{"formula": "Nb1 O4 Y1", "sg": "I4_1/amd, #141", "xc": "PET-MAD-S 1.6+D3(BJ) (machine-learned potential)", "G_VRH [GPa]": 46.09, "Young's modulus (Voigt–Reuss–Hill average) [GPa]": 124.1, "C11 [GPa]": 238.8, "C12 [GPa]": 71.93, "C13 [GPa]": 79.61, "C33 [GPa]": 274.7}
{"formula": "Au2 In1 Y1", "sg": "I4/mmm, #139", "xc": "PBEsol", "volume per atom [Å3/atom]": 20.4, "experiment": "Au2 In1 Y1 (Fm-3m): volume 20.58 Å³/atom (diffraction)"}
{"formula": "Cd1 In2 La1 Zn1", "sg": "I-4m2, #119", "xc": "r2SCAN", "ΔH_f [eV/atom]": -0.42}
{"formula": "Cu1 Pd1 Sn2", "sg": "Fm-3m, #225", "xc": "PET-OMAD-S (machine-learned potential)", "C11 [GPa]": 90.18, "C12 [GPa]": 96.67, "C44 [GPa]": 2.23}
{"formula": "Cl2 Cs1 I1", "sg": "R-3m, #166", "xc": "r2SCAN", "maximum phonon frequency at Γ (simulation cell) [1/cm]": 262.0}
{"formula": "CdCN2", "sg": "R-3m", "case": "+3% biaxial strain in the (11-20) plane, other dimensions held", "xc": "PET-OMat-S (machine-learned potential)", "strain energy E_s [meV per atom]": 16.70, "direction-averaged in-plane stress σ_ip (positive for tension) [GPa]": 6.018}
{"formula": "Ge1 O8 Sb2 Sr1", "sg": "C2/m, #12", "xc": "vdW-DF3-opt1", "computed E_g^dir [eV]": 1.683}
{"formula": "Al5 As1 Sb4", "sg": "I-4m2, #119", "xc": "PET-MAD-S 1.6 (machine-learned potential)", "ΔH_f [eV/atom]": -0.31}
{"formula": "Br6 Cs1 V1", "sg": "C2/m, #12", "xc": "PBEsol", "computed E_g^dir [eV]": 0.282}
{"formula": "Mg1 Rb2 Se4 Si1", "sg": "I-42m, #121", "case": "on the lattice of Rb2MgSiS4", "xc": "HSE06", "lowest zone-center optical phonon frequency (negative if imaginary) [1/cm]": 66.94}
{"formula": "Ag2 Ba1 O2", "sg": "I4_1/amd, #141", "xc": "GLLB-SC", "computed E_g^dir [eV]": 3.168}
{"formula": "Co2 Ge1 Ti1", "sg": "Fm-3m, #225", "case": "+1% biaxial strain in the (110) plane", "xc": "vdW-DF-cx", "net magnetic moment μ [Bohr magnetons per atom]": 0.43, "experiment": "unstrained Co2 Ge1 Ti1 (L2_1 Heusler, Fm-3m): saturation moment per atom 0.485 μB (5 K, SQUID magnetometry)"}